Task: estimate the DFT-LDA result for intermetallic AuAg9In2 (space group #123).
Answer: DOS near E_F (about ±0.4 eV) 0.295 states/eV per atom

Q: What does r2SCAN+rVV10 give for the (0 1 0) surface of lead tin oxide (PbSn3O8) (space group #65) (10.4-Å-thick slab)?
A: The computed E_g is 0.63 eV.

Q: What does DFT (PBEsol) give for Bi substituting for S in Mg6O4SeS (space group P-3m1) (1 in 4)?
A: The a is 3.251 Å, the c is 16.57 Å, the average distance from the dopant site to its 6 nearest neighbors is 2.703 Å and the lattice volume change on a per-atom basis is 3.077 %.

Q: What does DFT-LDA give for scandium copper silicide (ScCuSi) (space group #157)?
A: The DOS near E_F (about ±0.4 eV) is 0.248 states/eV per atom.

Task: estimate the DFT-LDA result for a sheet of titanium tin sulfide (TiSnS4) (space group #10) (1 ML) (remark: doubtful: it includes the strain energy of another functional's geometry).
Answer: formation energy -0.86 eV atom⁻¹

Q: What does PBE+D3(BJ) give for a sheet of tin copper oxide (SnCuO2) (space group #99) (3-layer) (remark: doubtful)?
A: The vacuum work function is 5.12 eV.

Q: What does rSCAN give for the (1 1 1) surface of potassium telluride (K2Te) (space group #225) (14.3-Å-thick slab) (remark: doubtful: it includes the strain energy of another functional's geometry)?
A: The E_surf is 0.16 J/m2.

Q: What does PBE+D3(BJ) give for Mo2SSe2Te (space group P3m1)?
A: The computed width of the largest electronic gap close to E_F is 0.441 eV and the computed energy gap between occupied and unoccupied states is 0.441 eV.

Task: estimate the DFT-LDA result for Ti substituting for Nb in NbCo3 (space group P63/mmc) (1 in 6) (remark: doubtful: it includes the strain energy of another functional's geometry).
Answer: substitution energy E_sub 0.24 eV

Task: estimate the DFT (PBE) result for intermetallic MoPt2 (0 1 0) (space group #71) (9.8-Å-thick slab).
Answer: vacuum work function 4.88 eV

Q: What does r2SCAN meta-GGA give for iron germanide (FeGe2) (space group #140) (remark: not the ground state)?
A: The net magnetization is 0.49 Bohr magnetons per atom.

Task: estimate the revPBE+D3(BJ) result for rubidium silver indium bromide (Rb2AgInBr6) (space group #225).
Answer: formation energy -1.38 eV atom⁻¹

Task: estimate the DFT (PBE) result for In3AlN4 (space group Pmc21).
Answer: atomic volume 14.5 Å3/atom

As measured, AuCu3 (Pm-3m) has a volume of 13.08 Å³/atom (diffraction).
Q: What does PET-OMat-S (machine-learned potential) give for AuCu3 (space group R-3m)?
A: The atomic volume is 13.7 Å3/atom.

Q: What does DFT (PBEsol) give for intermetallic NiCu2 (1 0 0) (space group #71) (6.2-Å-thick slab)?
A: The E_surf is 2.17 J/m2.

Task: estimate the PBE+D3(BJ) result for a neutral missing Te atom (v_{Te}) (next to 1 Mo and 2 W) in Mo3WSe3S3Te2 (space group #6) (24-atom cell, μ_i = μ_i(pure element)).
Answer: formation energy 2.33 eV

Q: What does r2SCAN meta-GGA give for the (110) surface of W4Mo3 (space group I4/mmm) (4.4 Å film)?
A: The E_surf is 3.17 J/m2.

Task: estimate the HSE06@PBE result for a sheet of Ge2SSe (space group #11) (4-layer).
Answer: electron affinity 3.37 eV

Q: What does DFT (PBEsol) give for cation-ordered wurtzite WZn3N4?
A: The atomic volume is 12.0 Å3/atom.

Q: What does DFT (PBE) give for a N dopant on a S site (N_{S}) in PdSeS (space group #14) (substituted fraction x = 1/8) (remark: doubtful: it includes the strain energy of another functional's geometry)?
A: The substitution energy E_sub is 2.21 eV.

Q: What does DFT (PBEsol) give for an O dopant on a N site (O_{N}) (site 1 of 3) in hafnium zirconium nitride (HfZr4N5) (space group #12) (substituted fraction x = 1/15)?
A: The a is 5.561 Å, the b lattice parameter is 3.212 Å, the c is 13.26 Å, the average distance from the dopant site to its 6 nearest neighbors is 2.347 Å and the lattice volume change on a per-atom basis is 0.089 %.

Q: What does rSCAN give for a neutral missing W atom (v_{W}) in niobium tungsten tin sulfide (NbW2SnS8) (space group #187) (36-atom cell, μ_i = μ_i(pure element)) (remark: doubtful: it includes the strain energy of another functional's geometry)?
A: The formation energy is 5.15 eV.

Task: estimate the r2SCAN meta-GGA result for yttrium aluminum indium nitride (Y2AlInN4) (space group #25).
Answer: atomic volume 12.7 Å3/atom

Task: estimate the DFT (PBE) result for an As dopant on a C site (As_{C}) (site 1 of 2) in CSi3 (space group #156) (substituted fraction x = 1/8).
Answer: DOS near E_F (about ±0.4 eV) 0.160 states/eV per atom